Calculated properties

## ZrRh2Au [P4/mmm]
r2SCAN results
remark: the magnetic order is undecided
maximum on-site magnetic moment: 0.20 Bohr magnetons
magnetization: 0.07 T
unsigned degree of spin polarisation at E_F: 32 %
magnetic energy difference ΔE = E_other − E_FM (lowest-energy other order): 2 meV per magnetic atom

## Fe3Li5O10Ti2 [P-1, no. 2]
r2SCAN+U results
maximum on-site magnetic moment: 3.95 Bohr magnetons
magnetic energy difference ΔE = E_other − E_FM (lowest-energy other order): -11 meV per magnetic atom

## zincochromite (zinc chromite)
r2SCAN+U results
maximum on-site magnetic moment: 2.44 Bohr magnetons
magnetization: 0.00 T
magnetic energy difference ΔE = E_other − E_FM (lowest-energy other order): -25 meV per magnetic atom

## Ca23Hf4O32Pt [Cmmm, no. 65]
r2SCAN results
maximum on-site magnetic moment: 1.24 Bohr magnetons
magnetization: 0.00 T
magnetic energy difference ΔE = E_other − E_FM (lowest-energy other order): -6 meV per magnetic atom

## GdKTe2 [R-3m, no. 166]
r2SCAN+rVV10 results
maximum on-site magnetic moment: 7.03 Bohr magnetons
magnetization: 0.00 T
magnetic energy difference ΔE = E_other − E_FM (lowest-energy other order): -1 meV per magnetic atom

## GdNi [Cmcm, no. 63]
r2SCAN results
maximum on-site magnetic moment: 7.16 Bohr magnetons
magnetization: 2.13 T
unsigned degree of spin polarisation at E_F: 12 %
magnetic energy difference ΔE = E_other − E_FM (lowest-energy other order): 9 meV per magnetic atom
lab value: saturation moment per atom 3.7 μB (bulk magnetization)

## K2O8V3 [P-1, no. 2]
r2SCAN+U results
remark: the magnetic order is undecided
maximum on-site magnetic moment: 0.78 Bohr magnetons
magnetization: 0.06 T
lab value: K2O8V3 (P4bm): ordered moment 0.72 μB (single crystal, for V, 1.6 K, single-crystal neutron diffraction)

## Cd2Mn5Si [I4/mmm, no. 139]
r2SCAN results
remark: the magnetic order is undecided
maximum on-site magnetic moment: 3.77 Bohr magnetons
magnetization: 0.26 T
unsigned degree of spin polarisation at E_F: 1 %
magnetic energy difference ΔE = E_other − E_FM (lowest-energy other order): -118 meV per magnetic atom

## AlMn6Sn5Zr [P-6m2, no. 187]
r2SCAN results
maximum on-site magnetic moment: 3.50 Bohr magnetons
magnetization: 0.00 T
unsigned degree of spin polarisation at E_F: 0.00 %
magnetic energy difference ΔE = E_other − E_FM (lowest-energy other order): -26 meV per magnetic atom

## Cr2F12Mg [P-1, no. 2]
r2SCAN+rVV10 results
remark: the magnetic order is undecided
maximum on-site magnetic moment: 0.82 Bohr magnetons
magnetization: 0.13 T
magnetic energy difference ΔE = E_other − E_FM (lowest-energy other order): 0.0 meV per magnetic atom

## CY5 [R-3m, no. 166]
r2SCAN results
maximum on-site magnetic moment: 0.21 Bohr magnetons
magnetization: 0.00 T
unsigned degree of spin polarisation at E_F: 0.00 %
magnetic energy difference ΔE = E_other − E_FM (lowest-energy other order): -45 meV per magnetic atom

## MnB2O4 [P21/c]
r2SCAN+U results
maximum on-site magnetic moment: 4.22 Bohr magnetons
magnetization: 0.00 T
magnetic energy difference ΔE = E_other − E_FM (lowest-energy other order): -8 meV per magnetic atom

## Ba24Mo7NbO48 [P1, no. 1]
r2SCAN results
remark: the magnetic order is undecided
maximum on-site magnetic moment: 0.54 Bohr magnetons
magnetization: 0.01 T
magnetic energy difference ΔE = E_other − E_FM (lowest-energy other order): 0.0 meV per magnetic atom

## AuHf8O32Zr7 [P1, no. 1]
r2SCAN results
remark: the magnetic order is undecided
maximum on-site magnetic moment: 0.39 Bohr magnetons
magnetization: 0.02 T
magnetic energy difference ΔE = E_other − E_FM (lowest-energy other order): 0.0 meV per magnetic atom

## BiGd3O3 [C2/m, no. 12]
r2SCAN results
maximum on-site magnetic moment: 6.86 Bohr magnetons
magnetization: 0.00 T
magnetic energy difference ΔE = E_other − E_FM (lowest-energy other order): -9 meV per magnetic atom

## Au5Mn2 [C2/m, no. 12]
r2SCAN results
maximum on-site magnetic moment: 4.28 Bohr magnetons
magnetization: 0.00 T
unsigned degree of spin polarisation at E_F: 0.00 %
magnetic energy difference ΔE = E_other − E_FM (lowest-energy other order): -21 meV per magnetic atom

## Fe5Co4Ge [C2/m]
r2SCAN results
maximum on-site magnetic moment: 3.04 Bohr magnetons
magnetization: 2.08 T
unsigned degree of spin polarisation at E_F: 5 %
magnetic energy difference ΔE = E_other − E_FM (lowest-energy other order): 141 meV per magnetic atom

## barium monoferrite [Cmc2_1, no. 36]
HSE06 results
maximum on-site magnetic moment: 3.70 Bohr magnetons
magnetization: 0.00 T
magnetic energy difference ΔE = E_other − E_FM (lowest-energy other order): -307 meV per magnetic atom
lab value: ordered moment 4.58 μB (for Fe)

## Mn3Nb6O11 [P-3m1, no. 164]
HSE06 results
maximum on-site magnetic moment: 4.21 Bohr magnetons
magnetization: 0.00 T
magnetic energy difference ΔE = E_other − E_FM (lowest-energy other order): -35 meV per magnetic atom

## CoMgNi [Amm2, no. 38]
r2SCAN results
maximum on-site magnetic moment: 1.87 Bohr magnetons
magnetization: 0.60 T
unsigned degree of spin polarisation at E_F: 41 %
magnetic energy difference ΔE = E_other − E_FM (lowest-energy other order): 21 meV per magnetic atom

## Be31FeO32 [Fmm2, no. 42]
r2SCAN results
remark: the magnetic order is undecided
maximum on-site magnetic moment: 3.11 Bohr magnetons
magnetization: 0.10 T
magnetic energy difference ΔE = E_other − E_FM (lowest-energy other order): 0.0 meV per magnetic atom

## Ag4EuGa [P-6m2, no. 187]
r2SCAN results
maximum on-site magnetic moment: 6.88 Bohr magnetons
magnetization: 0.66 T
unsigned degree of spin polarisation at E_F: 24 %
magnetic energy difference ΔE = E_other − E_FM (lowest-energy other order): 5 meV per magnetic atom

## AlCr3Mn2S8 [R-3m, no. 166]
r2SCAN results
maximum on-site magnetic moment: 4.13 Bohr magnetons
magnetization: 0.00 T
magnetic energy difference ΔE = E_other − E_FM (lowest-energy other order): -8 meV per magnetic atom

## O16OsZn15 [P1, no. 1]
r2SCAN results
maximum on-site magnetic moment: 1.60 Bohr magnetons
magnetization: 0.12 T